Formula, Symmetry, Case, Theory, V/N [Å³ per atom], experiment
Bi₂Si₃O₉, P6₃/m, -, PBE+D3(BJ), 14, -
Au₂In₆Pb, P3̄m1, -, SevenNet-0 (machine-learned potential), 28, -
MgAl₃, Cmmm, biaxially strained by -1.5% in the (001) plane, DFT (r2SCAN), 17, -
CuPt-ordered Ga2PAs, R3m, -, PBE+D3(BJ), 22, -
Al₄B₄N₇Sb, Pmm2, -, r2SCAN+D3(BJ), 13, -
MgZn₅O₆, R3, -, rigid-ion Morse (force field), 12, -
A15 Ti₃Ir, -, -, DFT-PBE, 16, volume = 15.64 Å³/atom (diffraction)
HfIrSi, P6̄2m, -, DFT (r2SCAN), 16, -
GaAlPSb, Pmm2, -, DFT-PBE, 25, -
Sr₃AsSb, Pm3̄m, -, DFT-PBEsol, 38, -
Mg₄Sn₃SiAs₈, P3m1, -, PET-OMat-S (machine-learned potential), 28, -
WSSe, P3̄m1, under uniaxial strain of -1% in the [112̄0] direction, PBE+D3(BJ), 18, -